Simulation summary

With hybrid DFT (HSE06), we obtain for a 2D slab of Sb₃GaSeS₃Te₂ a calculated band-gap energy of 0.83 eV.

With hybrid DFT (HSE06), we obtain for orthorhombic In₃P₂Sb(1 0 0) in Imm2, #44 (8.6-Å-thick slab) a calculated band-gap energy of 1.82 eV.

With DFT (PBE), we obtain for monoclinic ordered Ga₀.₆Al₀.₄P in Cm, #8 a calculated band-gap energy of 1.70 eV.

Calculations on rutile (titanium dioxide) with DFT (PBE) yield a calculated band-gap energy of 1.79 eV. As measured, it has a band gap of 3.0 eV (rutile, direct).

Calculations on monoclinic ordered ZnS₀.₈Se₀.₂ in Cm, #8 with DFT (PBEsol) yield a calculated band-gap energy of 1.81 eV.

With hybrid DFT (HSE06), we obtain for trigonal Zn₂MgCd₃S₄Se₂ in P3m1, #156 a calculated band-gap energy of 2.33 eV.

With DFT (r2SCAN), we obtain for Ni3Cu2Al5 in P4/mmm a calculated band-gap energy of 0.00 eV.

With PBE0@PBE, we obtain for rhombohedral ordered Mg₀.₅Zn₀.₅O(112̄0) in R3m, #160 (9.8-Å-thick slab) a calculated band-gap energy of 4.29 eV. Measurements on Mg0.5Zn0.5O (alloy) find a band gap of 4.5 eV (film, metastable solid solution).

With SCAN, we obtain for rhombohedral ordered In₀.₅Ga₀.₅P₀.₅As₀.₅(112̄0) in R3m, #160 (6.2-Å-thick slab) a calculated band-gap energy of 0.72 eV.

With RPBE+D3, we obtain for orthorhombic Al₂InAs₃ in Imm2, #44 a calculated band-gap energy of 1.02 eV.

Calculations on tetragonal ordered Sc₀.₆In₀.₄N in I4/mmm, #139 with DFT (PBE) yield a calculated band-gap energy of 0.29 eV.

With DFT (LDA), we obtain for monoclinic Ti₂FeS₄(0 0 1) in C2/m, #12 (15.0-Å-thick slab) (remark: doubtful) a calculated band-gap energy of 0.00 eV.

Calculations on tetragonal PtLi₂H₄ in I4/mmm, #139 with HSE06@PBE yield a calculated band-gap energy of 2.93 eV.

With DFT (LDA), we obtain for trigonal NiFe₂(101̄0) in P3̄m1, #164 (10.1-Å-thick slab) a calculated band-gap energy of 0.00 eV.

Calculations on cubic aluminum(0 0 1) in Fm3̄m, #225 (22.2-Å-thick slab) with DFT (LDA) yield a calculated band-gap energy of 0.00 eV. In the lab, bulk Al (Fm-3m) shows a band gap of 0 eV (a metal, no gap).

With DFT (PBEsol), we obtain for triclinic La₈O₄SeS₇ in P1, #1 a calculated band-gap energy of 2.12 eV.

Calculations on rhombohedral sodium lutetium sulfide(112̄0) in R3̄m, #166 (7.6-Å-thick slab) with hybrid DFT (HSE06) yield a calculated band-gap energy of 3.56 eV.

Calculations on the (11-20) surface of KSrCO3F in P-6m2 (10.5 Å film) with r2SCAN+D3(BJ)-ATM yield a calculated band-gap energy of 4.32 eV. Experiment gives bulk KSrCO3F (P-6m2) an optical gap of 6.36 eV (single crystal, UV transmission cut-off wavelength).

Calculations on a sheet of TiOCl in Pmmn (2 layers) with r2SCAN+D3(BJ) yield a calculated band-gap energy of 0.00 eV. When bulk TiOCl (Pmmn) is measured, the band gap is 1.8 eV (bulk).

With r2SCAN+rVV10, we obtain for tetragonal ordered SrZr₀.₅Ti₀.₅O₃ in I4/m, #87 a calculated band-gap energy of 3.06 eV.

With HSE06@PBE, we obtain for a 2D slab of lead sulfide (remark: doubtful: the step to a band edge, which was taken from another method's bands, may not hold here) a calculated band-gap energy of 2.37 eV.

Calculations on a slab cut parallel to the (001) plane of tantalum(V) nitride (slab thickness of about 10 Å) with DFT (r2SCAN) yield a calculated band-gap energy of 1.53 eV.

Calculations on monoclinic HgMg₅STe₃Se₂ in Cm, #8 with DFT (PBEsol) yield a calculated band-gap energy of 1.28 eV.

With HSE06@PBE, we obtain for orthorhombic Ag₂GeS₃(1 0 0) in Cmc2₁, #36 (17.5-Å-thick slab) a calculated band-gap energy of 1.91 eV. In experiments on bulk Ag2GeS3 (Cmc21), the band gap is 1.98 eV (optical absorption edge).